First-principles data

Compound; Symmetry; System; measured; Theory; Atomic volume [Å³ per atom]
SiGe; P63/mmc; -; -; DFT-PBEsol; 17.6
SbInSe2Te; R3m; -; -; PET-OMAD-S+D3(BJ) (machine-learned potential); 25.5
TiO2 (titanium dioxide); P3221; -; TiO2 (P42/mnm): volume 10.38 Å³/atom (diffraction); PET-OMat-S (machine-learned potential); 20.2
B2 TiRu; Pm-3m; -; volume 14.47 Å³/atom (diffraction); rSCAN; 14.4
BaAl2HfO6; R32; -; -; DFT-PBEsol; 10.8
ordered PtSi0.25Ge0.75; Pm; +0.5% biaxial strain in the (100) plane; -; DFT-PBEsol; 15.9
Sc12MnCoTe4; P-62m; at 8 GPa; -; SevenNet-l3i5 (machine-learned potential); 20.0
GaAl6SbAs6; Cm; -; -; PET-MAD-S 1.6 (machine-learned potential); 23.8